Calculated properties

[DFT (r2SCAN)] tetragonal CoPd3Ni2Si3 (space group I-4m2, tetragonal): near-Fermi-level density of states (DOS, window half-width ≈ 0.2 eV) = 0.620 states/eV per atom
[DFT-PBE] rhombohedral Al2CTe (space group R3m, rhombohedral), +1.5% shear strain between [1-100] and [0001]: strain energy per atom = 0.309 meV atom⁻¹, τ_shear = 0.333 GPa
[PET-MAD-S 1.6+D3(BJ) (machine-learned potential)] hexagonal La2O3 (space group P-3m1), -1% biaxial strain in the (0001) plane: volume per atom = 16.0 A^3/atom [observed: unstrained La2O3 (Ia-3): volume 18.62 Å³/atom (diffraction)]
[DFT-PBEsol] hexagonal Zr6AlSiC4 (space group P-6m2, hexagonal), on the lattice of Ti6AlSiC4: near-Fermi-level density of states (DOS, window half-width ≈ 0.4 eV) = 0.340 states/eV per atom
[PET-OMat-S (machine-learned potential)] trigonal InAl4BN6 (space group P3m1, trigonal): lowest Γ-point phonon frequency excluding acoustic modes (imaginary reported as negative) = 62.34 cm⁻¹
[AM05] CoPd3Si4 (space group Pm): calculated band gap = 0.00 eV
[DFT-PBE] W2SO9 (space group Cmmm): formation energy from the elements = -1.41 eV atom⁻¹
[PET-OMAD-S (machine-learned potential)] tetragonal YInN2 (space group P4/mmm, tetragonal): volume per atom = 13.6 A^3/atom
[DFT-PBEsol] rhombohedral CoAl (space group R-3m, rhombohedral): total magnetic moment per atom = 0.31 μB per atom
[DFT-PBE] orthorhombic MnSiP (space group Cmce, orthorhombic): maximum site-projected spin moment = 0.000 Bohr magnetons
[DFT-PBEsol] 4H-Ag, +0.75% uniaxial strain along [1-100]: lowest Γ-point phonon frequency excluding acoustic modes (imaginary reported as negative) = 52.29 cm⁻¹
[optB86b-vdW] galena (PbS), +1.5% biaxial strain in the (001) plane: lowest Γ-point phonon frequency excluding acoustic modes (imaginary reported as negative) = 35.66 cm⁻¹